First-principles data

compound	space group	system	functional	remark	computed lowest direct band-gap energy E<sub>dir</sub> [eV]	experimental value
In5P4Sb	I-4	-	PBEsol	-	0.320	-
monoclinic ordered Sn<sub>0.125</sub>Si<sub>0.875</sub>C	Pm	-	r2SCAN	-	1.932	-
scheelite-type HfGeO<sub>4</sub>	-	-	HSE06@PBE	-	5.940	-
tetragonal Ba<sub>2</sub>TiSnO<sub>6</sub>	P4/mmm	uniaxial strain ε = +2.4% along [001]	HSEsol	doubtful: the step to a band edge, which was taken from another method's bands, may not hold here	4.202	-
rhombohedral NaBiTi<sub>2</sub>O<sub>6</sub>	R3	uniaxial ε_[0001] = +1.6%, ε<sub>⊥</sub> = 0	HSE06	-	4.252	unstrained Bi0.5Na0.5TiO3 (rhombohedral perovskite, R3c): band gap = 3.07 eV (powder, UV-vis absorption)
anatase HfO2	I41/amd	-	r2SCAN	-	5.307	HfO2 (monoclinic, P21/c): smallest direct gap = 5.61 eV (powder, 300 K, diffuse reflectance)
tetragonal La<sub>2</sub>ReO<sub>5</sub>	P4/n	-	HSE06	-	1.996	-
α-GaPO<sub>4</sub>	P3<sub>1</sub>21	+1.2% biaxial strain parallel to (0001)	HSE06@PBE	-	6.402	unstrained GaPO4 (P3121): band gap = 7.1 eV
orthorhombic Al<sub>4</sub>PAs<sub>2</sub>Sb	Pmm2	uniaxial ε_[001] = +1%, ε<sub>⊥</sub> = 0	HSE06@PBE	-	1.631	-
trigonal SnPtS<sub>3</sub>Se	P3m1	+0.8% biaxial strain parallel to (0001)	HSE06@PBE	-	1.818	-
SnSb<sub>2</sub>Se<sub>2</sub>Te<sub>2</sub>	-	2D slab, uniaxial Δa/a<sub>0</sub> = +0.8%, with a the shortest lattice vector	r2SCAN	-	0.568	-
vacancy-ordered double perovskite K<sub>2</sub>PtBr<sub>6</sub>	-	-	PBE	-	1.108	-
monoclinic GeSi<sub>2</sub>N<sub>4</sub>	P2<sub>1</sub>/m	-3% biaxial strain parallel to (001)	PBE0@PBE	-	6.031	-
stannite Cu<sub>2</sub>HgGeS<sub>4</sub>	I-42m	uniaxial strain ε = +1.5% along [110]	PBE	doubtful: the gap is so narrow that the bands may be crossed or inverted	0.037	unstrained Cu2HgGeS4 (high-temperature orthorhombic, Pmn21): band gap = 1.6 eV
trigonal ordered Ga<sub>0.5</sub>Al<sub>0.5</sub>Sb	P3m1	-	GW (G0W0 from PBE)	-	0.638	-
monoclinic ordered Hf<sub>0.25</sub>Ti<sub>0.75</sub>O<sub>2</sub>	Cm	-	GFN1-xTB (tight binding)	-	1.975	-
marcasite-type OsP<sub>2</sub>	-	uniaxial ε_[100] = +2%, ε<sub>⊥</sub> = 0	GW (G0W0 from PBE)	-	1.273	-
monoclinic Zr<sub>2</sub>Si<sub>3</sub>O<sub>10</sub>	C2	-	r2SCAN	-	5.954	-
In<sub>5</sub>GaS<sub>6</sub>	-	2D slab	r2SCAN+rVV10	-	2.388	-
Mg3ZnO4	R-3m	-	PBEsol	-	3.295	-
quartz-type AlAsO<sub>4</sub>	-	constrained to the GaAsO<sub>4</sub> lattice	PBE+D3(BJ)	-	3.924	-
orthorhombic B<sub>3</sub>N<sub>2</sub>P	Imm2	[001], [100] shear strain component = +4.5%	GW (G0W0 from PBE)	-	1.763	-
hexagonal GaAl<sub>2</sub>N<sub>3</sub>	P6<sub>3</sub>mc	-	HSE06	-	4.738	GaAl2N3 (alloy, P63mc): band gap = 4.87 eV (film, optical transmittance and reflectance)
Tl2PbSnI6	P4/mmm	-	HSE06@PBE	-	1.245	-
cubic Sr<sub>3</sub>PCl<sub>3</sub>	Pm-3m	-	PBE	-	1.581	-
orthorhombic GaB<sub>3</sub>As<sub>4</sub>	Pmm2	-	revTPSS	-	0.405	-
monoclinic ordered Zr<sub>0.5</sub>Ti<sub>0.5</sub>O<sub>2</sub>	Pc	-	HSE06	-	4.557	Zr0.5Ti0.5O2 (alloy, Pbcn): band gap = 3.65 eV (diffuse reflectance at room temperature)
trigonal ordered AlP<sub>0.5</sub>Sb<sub>0.5</sub>	P3m1	uniaxial strain ε = -3% along [11-20]	LDA	doubtful: the gap is so narrow that the bands may be crossed or inverted	0.037	-
high quartz (SiO<sub>2</sub>)	-	+1.5% biaxial strain parallel to (0001)	PBE0@PBE	-	8.439	unstrained SiO2 (P42/mnm): optical gap = 8.75 eV (single crystal, 290 K, optical absorption threshold)
trigonal SnSi<sub>5</sub>	P3m1	+1% biaxial strain parallel to (0001)	GW (G0W0 from PBE)	-	0.808	-
BN	Fmm2	+1.2% biaxial strain in the (010) plane	GW (G0W0 from PBE)	-	6.096	BN (hexagonal (layered), P63/mmc): smallest direct gap = 6.42 eV (film, 300 K, photocurrent excitation spectroscopy)
rhombohedral Zn<sub>7</sub>S<sub>4</sub>Se<sub>3</sub>	R3m	+0.75% biaxial strain parallel to (0001)	PBE+D3(BJ)	-	1.506	-